{"formula": "orthorhombic palladium monogermanide", "xc": "r²SCAN-L", "cell length a [Å]": 5.829, "unit-cell edge length b [Å]": 3.571, "c [Å]": 6.323, "expt.": "a = 5.8, b = 3.5 Å (powder, X-ray diffraction, on the paper's own axes)"}